Formula & Space group & Case & Theory & Result & measured \\
\hline
RbCr3O6 & C2/m & - & r2SCAN & total magnetic moment per atom 0.7 Bohr magnetons per atom & - \\
WAs2 & C2/m & - & r2SCAN+rVV10 & formation energy from the elements -0.1 eV atom⁻¹ & - \\
P2TeO7 & Cc & - & r2SCAN & formation energy from the elements -1.9 eV atom⁻¹ & P2TeO7 (phase not stated): formation enthalpy -1925.9 kJ/mol (298 K) \\
HfOs2 Laves phase & - & - & r2SCAN & calculated density 18.74 g cm⁻³; decomposition energy (negative if stable) 87 meV per atom; E_coh per atom 7.96 eV atom⁻¹; total density of states (TDOS) at EF 0.85 per eV per atom & - \\
galaxite (MnAl2O4) & - & start: r²SCAN & G0W0 from r2SCAN & QP gap Eg from r2SCAN-based G0W0 5.31 eV; minimum spin-conserving direct band gap (r2SCAN+G0W0) 5.31 eV; energy separation between spin-up and spin-down conduction band edges from one-shot GW on r2SCAN 0.00 eV; spin splitting ΔE_VBM (G₀W₀/r²SCAN) 0.00 eV & - \\
LiPt6Be & R-3 & - & r2SCAN & G-modulus 24 GPa; Young's modulus (Y) 70 GPa & - \\
Sr3Ni2O5Cl2 & I4/mmm & - & r2SCAN & formation energy from the elements -2.2 eV atom⁻¹ & - \\
CaOs2B2 & I4/mmm & - & PBE & calculated density 9.16 g cm⁻³; decomposition energy (negative if stable) 48 meV per atom; E_coh per atom 6.49 eV atom⁻¹; total density of states (TDOS) at EF 0.61 per eV per atom & - \\
EuICl & P4/nmm & - & r2SCAN+U, with Eu²⁺ and U = 5 eV & band gap calculated using r²SCAN+U with explicit 4f electrons 3.28 eV & - \\
Rb2NiPdF6 & P4/mmm & - & r2SCAN+U & formation energy from the elements -2.4 eV atom⁻¹ & - \\
Sr2TiReO6 & I4/m & - & r2SCAN & V/N 12 Å3/atom & - \\
KNiH3 & Pm-3m & - & PBE & V/N 10 Å3/atom & - \\
LiMgAlF6 & P42nm & - & HSE06 & calculated energy band gap 10.0 eV & - \\
TaFeRuAl & F-43m & - & r2SCAN & calculated density 11.09 g cm⁻³; decomposition energy (negative if stable) 31 meV per atom; E_coh per atom 6.16 eV atom⁻¹ & - \\
Mn4O3Se & P-4m2 & - & r2SCAN+rVV10 & total magnetic moment per atom 0.0 Bohr magnetons per atom & - \\
ScHfTaO6 & P42nm & - & r2SCAN+rVV10 & calculated density 7.69 g cm⁻³; E_coh per atom 7.64 eV atom⁻¹ & - \\
Cs2Rb2V3F10 & I4/mmm & - & r2SCAN+U & formation energy from the elements -3.0 eV atom⁻¹ & - \\
Na3TaSe4 & P21 & - & r2SCAN+rVV10 & G-modulus 7.9 GPa; Young's modulus (Y) 20.6 GPa & - \\
Tl3ScO3 & P21/m & - & r2SCAN+rVV10 & total magnetic moment per atom 0.0 Bohr magnetons per atom & - \\
AgNiBr3 & R-3 & - & r2SCAN+rVV10 & V/N 24 Å3/atom & - \\
BaAg2GeS4 & I-42m & - & an optimally tuned hybrid (PBE-based, with a spin-orbit correction) & calculated direct–fundamental bandgap difference (optimally tuned hybrid functional) 0.50 eV & - \\
Ca2MgTeO6 & C2/m & - & r2SCAN & formation energy from the elements -2.5 eV atom⁻¹ & - \\
Al2SnTe4 & P4/nbm & - & r2SCAN+rVV10 & total magnetic moment per atom 0.0 Bohr magnetons per atom & - \\
1T-Ta2CS2 & P-3m1 & - & r2SCAN+rVV10 & calculated density 9.08 g cm⁻³; E_coh per atom 7.19 eV atom⁻¹; total density of states (TDOS) at EF 0.26 per eV per atom & - \\
Au4I3Cl & Cmm2 & - & rev-vdW-DF2 & formation energy from the elements -0.1 eV atom⁻¹ & - \\
LiBeH3 & P-1 & - & r2SCAN & V/N 9 Å3/atom & LiBeH3 (Pnma): volume 6.30 Å³/atom (diffraction) \\
Y3AlO6 & Cmc21 & - & r2SCAN & formation energy from the elements -3.7 eV atom⁻¹ & - \\
NaZr2TiF11 & C2/m & - & r2SCAN & formation energy from the elements -3.8 eV atom⁻¹ & - \\
Cs5Na3Se4 & R3 & - & PBE & total magnetic moment per atom 0.0 Bohr magnetons per atom & - \\
orthorhombic BiF3 & - & - & G0W0 from HSE06 & smallest direct quasiparticle gap from G0W0 on top of HSE06 8.31 eV; minimum direct gap minus fundamental gap (G0W0 on HSE06) 0.10 eV & - \\
Cs2PbF6 & Fm-3m & - & r2SCAN+rVV10 & formation energy from the elements -2.7 eV atom⁻¹ & - \\
Ga2(HPO3)3 & Pm & - & PBE & calculated density 2.11 g cm⁻³; decomposition energy (negative if stable) 57 meV per atom; E_coh per atom 4.60 eV atom⁻¹ & - \\